DFT results

When fcc cobalt(0 0 1) surface (13.9 Å thick film) is calculated with r2SCAN, the net magnetization is 1.83 Bohr magnetons per atom.
When cubic gallium(III) arsenide is calculated with PBEsol, the heat of formation is -0.31 eV atom⁻¹. In the lab, GaAs (F-43m) shows a formation enthalpy of -17.7 kcal/mol (298 K).
We ran optB88-vdW on V_Ga (q = 0) (site 2 of 4) in Ga4TeSeS2 in P3m1 (simulation box of 32 atoms) (remark: doubtful) and found that its total spin moment per cell is 0.395 μB and its highest spin magnetic moment among all atomic sites is 0.040 μB.
When rutile germania(1 0 0) surface in P4_2/mnm (8.9 Å thick film) is calculated with HSE06@PBE, the theoretical smallest direct gap is 3.873 eV. Experimentally, bulk GeO2 (rutile, P42/mnm) has a band gap of 4.68 eV (10 K, optical absorption).
When Zn3MgO4(11-20) surface in P3m1 (4.9 Å thick film) is calculated with HSE06@PBE, the theoretical smallest direct gap is 3.586 eV. As measured, Zn3MgO4 (alloy, P63mc) has a band gap of 3.83 eV (film, optical absorption).
We ran PBEsol on N substituting for O in BaWO4 in C2/c (1 in 16) (remark: doubtful: it relaxed to a cell whose proportions differ from the given one's by over 8%) and found that its total spin moment per cell is 1 μB and its highest spin magnetic moment among all atomic sites is 0.475 μB.
When a 2D sheet of In2TeSe in Cm (thickness 1 layer) is calculated with LDA (remark: doubtful), the CBM depth below vacuum is 4.52 eV.
We ran PBE+D3(BJ) on As substituting for S (next to 3 Ta) in TaWS4 in P-6m2 (1 in 16) and found that its DOS near EF (about ±0.4 eV) is 0.364 states/eV per atom.
We ran PBEsol on a neutral C vacancy (site 3 of 5) in MoSi4C5 in P3m1 (40-atom cell) and found that its mean outward relaxation of the nearest neighbours around the defect is 0.056 Å and its max. displacement of host atoms is 0.078 Å.
When hafnium trisulfide (HfS3) in P2_1/m is calculated with r2SCAN (remark: doubtful: it includes the strain energy of another functional's geometry), the heat of formation is -1.39 eV atom⁻¹.
We ran PBE on Sn2CaSrO6 in I-42m and found that its volume is 13.4 A^3/atom.
We ran PBEsol on TiCrC2 in R-3m and found that its heat of formation is -0.44 eV atom⁻¹.
When Zr2TaRuO8 in Imm2 is calculated with SCAN (remark: doubtful: it includes the strain energy of another functional's geometry), the heat of formation is -2.97 eV atom⁻¹.
When V_Mn (q = 0) in β-manganese dioxide in P4_2/mnm (24-atom cell, O-rich growth conditions) is calculated with PBEsol, the E_f is 2.04 eV.
When Ge2BiSbTe5 in Cm is calculated with HSEsol, the theoretical band-gap energy is 0.25 eV.
We ran PBE on L12 FePd3(1 1 1) surface (9.0 Å thick film) and found that its surface formation energy is 1.40 J/m^2.
We ran r2SCAN+D3(BJ)-ATM on a (10-11) slab of sodium niobium oxide (NaNbO3) (≈9 Å thick, O → S substitution at the outermost O sites) and found that its E_vac − E_VBM is 6.68 eV.
We ran PBE on Al_Sb (q = 0) (site 1 of 2) in AlAuSb4O12 in P2/m (simulation box of 36 atoms) and found that its DOS near EF (about ±0.4 eV) is 0.131 states/eV per atom.
We ran PBEsol on a (101) slab of CoMo (roughly 8 Å in thickness, a {111} face of the cubic parent, outermost cobalt substituted with iridium) and found that its WF is 5.32 eV.
When a 2D sheet of B6C3Se2S is calculated with r2SCAN+rVV10, the hole effective mass mh* harmonically averaged over directions is 0.307 m₀.
When GaAlN2 in R-3m is calculated with PBE, the B0 is 232 GPa.
When the (110) surface of YLuN2 in P4/mmm (7.1 Å film) is calculated with LAK, the CBM depth below vacuum is 2.46 eV.
We ran PBE+D3(BJ) on a sheet of YInTe2Cl2 in Pc (1 layer) (remark: doubtful) and found that its E_vac − E_VBM is 5.65 eV.
When Ga_Ge (site 1 of 2) in HfGe2SiO8 in Pmmm (1 out of 6) is calculated with LDA (remark: doubtful: it includes the strain energy of another functional's geometry), the energy of substitution is 1.06 eV.
We ran SCAN on GeBiSbTe4 in R3m and found that its theoretical smallest direct gap is 0.355 eV. Measurements on GeBiSbTe4 (trigonal, R-3m) find a band gap of 0.2 eV.
We ran SevenNet-0 (machine-learned potential) on RuSn2Ba3O9 in P-3m1 and found that its isotropic shear modulus μ (Hill approximation) is 69.71 GPa, its polycrystalline Young's modulus (Hill) is 178.8 GPa, its maximum phonon frequency at Γ (simulation cell) is 686.6 cm^-1 and its mixing enthalpy with respect to Pm-3m BaSnO3 and Pm-3m BaRuO3 is 23.51 meV/atom.
We ran PBEsol on the (1 0 1) surface of europium iron arsenide (EuFe2As2) in I4/mmm (7.4 Å thick film) and found that its WF is 4.53 eV.
We ran r2SCAN on beta-molybdenum disilicide(0001) surface in P6_222 (11.0 Å thick film) (remark: doubtful: it includes the strain energy of another functional's geometry) and found that its surface formation energy is 2.13 J/m^2.
We ran PBE on Au2SiP2 in Cmcm and found that its heat of formation is 0.14 eV atom⁻¹.
When the (0001) surface of Nb3S4 in P63/m (5.0 Å film) is calculated with SevenNet-0 (machine-learned potential), the surface formation energy is 0.84 J/m^2.
We ran rev-vdW-DF2 on Sc2AlIn3N6 in Cm and found that its me* is 0.20 m₀.
When Mo2Nb(10-10) surface in P-3m1 (7.7 Å thick film) is calculated with PBEsol, the DOS near EF (about ±0.2 eV) is 0.818 states/eV per atom.